First-principles data

α-quartz SiO2 (P3_121) (-1.5% equibiaxial strain in (0001)) was studied in Vashishta (force field), where its volume equals 12.3 Å3/atom. In the lab, unstrained SiO2 (P3121) shows a volume of 12.62 Å³/atom (diffraction).
Within r2SCAN+D3(BJ), a two-dimensional (2D) nanosheet of ordered AlSe0.5S0.5 is found to have an electron affinity χ of 3.90 eV.
orthorhombic Pt10Zn3Sn3 (Amm2) ((100) in-plane biaxial strain of +2.4%, no out-of-plane cell relaxation) was studied in PBEsol, where its avg. NN distance rNN equals 2.709 Å, its minimum distance from Zn to its nearest neighbors equals 2.641 Å and its longest Zn–X distance (X = first-shell neighbor) equals 3.137 Å.
TiMoN2 (P-6m2) (at 6 GPa) was studied in PBEsol (remark: without LO-TO splitting), where its ω_max(Γ) equals 632 cm^-1.
Within PBEsol, trigonal BaSr2Hf3O9 (P-3m1) is found to have a ΔEf of -3.38 eV/atom.
Within optB88-vdW, tetragonal PbSnSTe (P4/mmm) is found to have a volume of 31.5 Å3/atom.
Within LDA, orthorhombic MnPdPtNi (Pmmm) (at 16 gigapascals) is found to have a magnetic moment per atom of 1.10 μB per atom.
Within BLYP, monoclinic Pt2PdNiSi4 (Pm) is found to have a volume of 15.6 Å3/atom.
tetragonal Ga3AlP2As2 (P-4m2) was studied in r2SCAN (remark: doubtful: it includes the strain energy of another functional's geometry), where its ΔEf equals -0.54 eV/atom.
Within PET-OMAD-S (machine-learned potential), rhombohedral ordered Ge0.75Si0.25S2 (R-3m) is found to have a volume of 18.3 Å3/atom.
Within MACE-MPA-0 (machine-learned potential), monoclinic Y3Sc4InN8 (Pm) is found to have a lowest q = 0 optical phonon frequency ν_opt (minus sign if imaginary) of 98.87 cm^-1.
Within PBEsol, monoclinic Ba2CdO3 (C2/c) is found to have a me* of 0.40 m0.
orthorhombic WMoGe2Si2 (Amm2) was studied in r2SCAN, where its longest Ge–X distance (X = first-shell neighbor) equals 2.722 Å.
Within PET-OMat-S (machine-learned potential), tetragonal HfNbO4 (P-4m2) (uniaxially strained by +1% along [001]) is found to have a volume of 11.2 Å3/atom.
orthorhombic Nb2O5 (Cmmm) was studied in PBEsol, where its volumetric mass density equals 4.590 g/cm^3, its avg. NN distance rNN equals 1.930 Å, its lattice constant a equals 3.828 Å, its b-axis length equals 13.03 Å, its c equals 3.854 Å and its average nearest-neighbor distance at the 6-coordinate Nb site equals 1.988 Å. Measurements on Nb2O5 (phase not stated) find a density of 4.5 g/cm³.
tetragonal TiNbCo6 (P4/mmm) (-1.5% equibiaxial strain in (001)) was studied in r2SCAN, where its volume equals 11.2 Å3/atom.